We ran PET-OMat-S (machine-learned potential) on Ta (space group Im-3m) and found that its atomic volume is 18.3 Å3/atom. When it is measured, the volume is 18.06 Å³/atom (diffraction).
We ran PBEsol on ordered Ba0.5Sr0.5TiO3 (space group P4/mmm) and found that its atomic volume is 12.2 Å3/atom.
When ordered Ga0.5Al0.5P (space group P3m1) (+2% axial strain in the [1-100] direction) is calculated with GFN1-xTB (tight binding), the atomic volume is 22.2 Å3/atom.
We ran r2SCAN on ordered KTa0.5Nb0.5O3 (space group R3m) (pressurized to 4 GPa) and found that its atomic volume is 12.5 Å3/atom.